In the lab, Th2BiN2 (I4/mmm) shows a volume of 22.62 Å³/atom (diffraction). Calculations on Th2BiN2 (I4/mmm) with optB86b-vdW yield an average volume per atom of 23 Å³/atom.